First-principles data

Within r2SCAN+rVV10, Mo1 O5 Te1 [P21, monoclinic] is found to have a cell volume per atom of 14.6 Å³/atom.
Within r2SCAN+rVV10, Ba1 H1 N1 Sr1 [R-3m, rhombohedral] is found to have a cell volume per atom of 20.9 Å³/atom.
Within HSE06+D3, BaSbO2Cl [Cmcm] is found to have a cell volume per atom of 20.0 Å³/atom. Experimentally, it has a volume of 20.63 Å³/atom (diffraction).
Au1 La4 Pt2 [I-42d, tetragonal] was studied in DFT-r2SCAN, where its cell volume per atom equals 28.1 Å³/atom.
Within DFT-r2SCAN, H2 La1 Ni1 Pb1 [P63/mmc, hexagonal] is found to have a cell volume per atom of 15.3 Å³/atom.
F6 Hg3 Sn1 [P-1, triclinic] was studied in r2SCAN+rVV10, where its cell volume per atom equals 17.1 Å³/atom.
Hg1 Y1 [Pm-3m, cubic] was studied in DFT-r2SCAN, where its cell volume per atom equals 25.4 Å³/atom. Experimentally, it has a volume of 24.96 Å³/atom (diffraction).
Within r2SCAN+rVV10, Bi3 Br1 Se4 [C2/m, monoclinic] is found to have a cell volume per atom of 28.8 Å³/atom.
H1 V1 [I-4m2, tetragonal] (spin-paired calculation) was studied in DFT-r2SCAN, where its cell volume per atom equals 7.8 Å³/atom.
Ag1 Ir1 O3 [Cmcm, orthorhombic] was studied in DFT-r2SCAN, where its cell volume per atom equals 11.8 Å³/atom.
Be1 Pt1 Si3 [R3m, rhombohedral] was studied in DFT-r2SCAN, where its cell volume per atom equals 16.1 Å³/atom.
CrB-type SrSi [Cmcm, orthorhombic] was studied in DFT-r2SCAN, where its cell volume per atom equals 27.7 Å³/atom. Experimentally, it has a volume of 27.64 Å³/atom (diffraction).